Calculated properties

Q: What does MACE-MPA-0 (machine-learned potential) give for CoIr (P-3m1)?
A: The volume is 13.0 Å³ per atom.

Q: What does DFT-PBE give for Mg₃ZnO₄ (Pm3̄m)?
A: The lowest optical phonon at the zone centre (negative if imaginary) is 178.7 cm⁻¹, the mean electronic relative permittivity is 3.725, the long-wavelength refractive index (mean over directions) is 1.930 and the birefringence (extraordinary less ordinary index) is 0.000.

Q: What does DFT-PBEsol give for Re₂AlB₂ (Cmmm)?
A: The density of states within about 0.2 eV of the Fermi level is 0.311 states/eV per atom.

Q: What does PBE+D3(BJ) give for CdZnSeTe (Pmm2)?
A: The formation energy is -0.31 eV per atom.

Task: estimate the revPBE result for CuGaSi (P-43m) (remark: doubtful: it includes the strain energy of another functional's geometry).
Answer: energy relative to the F-43m order -16.98 meV/atom

Task: estimate the DFT (LDA) result for ReSnS2Se2 (P3m1) (at 1.5 GPa).
Answer: density of states within about 0.2 eV of the Fermi level 0.529 states/eV per atom

Q: What does DFT-PBEsol give for Sc₅AlN₆ (P6̄m2)?
A: The hole mass (harmonic mean over directions) is 0.360 m_e, the shear modulus (Hill average) is 73.28 GPa, the Young's modulus (Hill average) is 192.8 GPa and the Poisson's ratio (Hill average) is 0.316.

Task: estimate the SCAN result for WCrO₆ (P4/mmm) (remark: doubtful: it includes the strain energy of another functional's geometry).
Answer: formation energy -1.69 eV per atom

Task: estimate the DFT-PBEsol result for MnHg₂Ga₂ (Fmmm) (-3.6% equibiaxial strain in (001), other strain components zero) (remark: not the ground state).
Answer: mean distance to the nearest neighbour 2.440 Å, shortest distance from Hg to its first shell of neighbours 2.634 Å and longest distance from Hg to its first shell of neighbours 2.869 Å

Task: estimate the DFT-PBEsol result for TaIrO₄ (P2₁/c) (remark: doubtful: the gap is so narrow that the bands may be inverted).
Answer: electron effective mass 0.98 electron masses

Task: estimate the DFT-r2SCAN result for Al₂ZrO₅ (Cmcm) (+3.38% shear, axes [100] and [001]).
Answer: mean distance to the nearest neighbour 1.882 Å, shortest distance from Zr to its first shell of neighbours 2.000 Å and longest distance from Zr to its first shell of neighbours 2.278 Å

Task: estimate the PBEsol+U result for Pb2TiSnO6 (Amm2) (+6.75% shear strain between [001] and [010]) (remark: doubtful).
Answer: hole mass (harmonic mean over directions) 0.750 m_e

Q: What does DFT (LDA) give for an atomically thin sheet of In₃GaTe₂Se₂ (uniaxially strained in-plane by -2%, normal to a shortest lattice vector) (remark: doubtful)?
A: The ionization energy is 5.76 eV.

Task: estimate the SevenNet-l3i5 (machine-learned potential) result for YPtGa₃ (I4̄m2).
Answer: lowest optical phonon at the zone centre (negative if imaginary) -43.93 cm⁻¹

Task: estimate the DFT-PBEsol result for Fe₂PdNi (P4/mmm).
Answer: density 9.376 g/cm³, mean distance to the nearest neighbour 2.490 Å, lattice constant a 3.035 Å, lattice constant c 15.97 Å and mean distance from the Pd site to its 14 nearest neighbours 2.745 Å

Task: estimate the DFT-r2SCAN result for fluorite-type PtAl2 (Fm-3m).
Answer: lowest optical phonon at the zone centre (negative if imaginary) 239.5 cm⁻¹

Q: What does DFT-PBE give for cadmium diarsenide (Pna2₁) (remark: without LO-TO splitting)?
A: The highest zone-center phonon is 251 cm⁻¹.

Q: What does DFT-PBE give for HgZnSSe (R3m) (+3% equibiaxial strain in (0001), other strain components zero)?
A: The mean distance to the nearest neighbour is 2.529 Å, the shortest distance from Se to its first shell of neighbours is 2.494 Å and the longest distance from Se to its first shell of neighbours is 2.689 Å.

Q: What does PBE+D3(BJ) give for InGaSSe (P3m1) (+3% biaxial strain in the (0001) plane) (remark: doubtful: the gap is so narrow that the bands may be inverted)?
A: The hole mass (harmonic mean over directions) is 0.119 m_e.

Experiment gives Co2FeSi (Fm-3m) a saturation moment per atom of 1.468 μB.
Q: What does DFT-PBEsol give for Heusler Co₂FeSi?
A: The magnetic moment is 1.34 μB per atom.

Task: estimate the PBE+D3(BJ) result for AlBN₂ (P6̄m2) (under an applied pressure of 3 GPa).
Answer: lattice constant a 2.857 Å, lattice constant c 6.304 Å, density 2.451 g/cm³, mean distance to the nearest neighbour 1.650 Å, shortest distance from Al to its first shell of neighbours 1.650 Å and longest distance from Al to its first shell of neighbours 1.650 Å

Task: estimate the DFT-r2SCAN result for GaAl₂Sb₂As (P3m1) ((101̄0) plane strained biaxially by +3%).
Answer: energy relative to the unstrained cell 18.05 meV/atom and mean in-plane stress, positive in tension 3.452 GPa

Q: What does DFT-r2SCAN give for BaSrZr2O6 (Amm2) (+1.2% uniaxial strain along [001])?
A: The energy relative to the unstrained cell is 1.364 meV/atom and the uniaxial stress, positive in tension is 2.482 GPa.

Q: What does DFT (LDA) give for Co₂CS (Pmn2₁) ((010) plane strained biaxially by -1%)?
A: The density of states within about 0.2 eV of the Fermi level is 0.742 states/eV per atom.

Experimentally, Si (3-layer polytype, Fd-3m) has a Debye temperature of 625 K (calorimetric, fitted where Cm = half of 3R). Experimentally, Si (cubic, Fd-3m) has a longitudinal speed of sound of 9 km/s and a transverse speed of sound of 5.3 km/s.
Task: estimate the DFT (LDA) result for hexagonal diamond Si (P63/mmc).
Answer: longitudinal speed of sound in a polycrystal 8.622 km/s, transverse speed of sound in a polycrystal 5.087 km/s and elastic Debye temperature 618.6 K

Experimentally, unstrained NaNbO3 (Pbcm) has a volume of 11.88 Å³/atom (diffraction).
Task: estimate the PET-MAD-S 1.6 (machine-learned potential) result for T1-phase sodium niobate (Cmcm) ((001) plane strained biaxially by -1.5%).
Answer: volume 11.5 Å³ per atom

Q: What does SevenNet-l3i5 (machine-learned potential) give for Ti₃Co₃GeSi₂ (P6̄2m) (under an applied pressure of 6 GPa)?
A: The volume is 12.7 Å³ per atom.

Q: What does DFT-PBEsol give for a sheet of SnGeTe2 (+4% biaxial strain in its plane) (remark: doubtful)?
A: The ionization energy is 4.47 eV.

Task: estimate the DFT-r2SCAN result for Fe₃GaP (Pm3̄m).
Answer: magnetic moment 1.23 μB per atom

Q: What does RPBE+D3 give for Ge₃Si₃N₈ (C2)?
A: The electron effective mass is 0.37 electron masses.

Q: What does SevenNet-l3i5 (machine-learned potential) give for Y₂PtZn (P4/mmm)?
A: The shear modulus (Hill average) is 22.28 GPa, the Young's modulus (Hill average) is 61.32 GPa, the elastic constant C11 is 115.0 GPa, the elastic constant C12 is 71.42 GPa, the elastic constant C13 is 68.43 GPa and the elastic constant C33 is 100.2 GPa.

Task: estimate the DFT-r2SCAN result for CuIn₅O₈ (F4̄3m) (+1.5% strain along the [001] axis, no transverse cell relaxation).
Answer: theoretical band gap 0.00 eV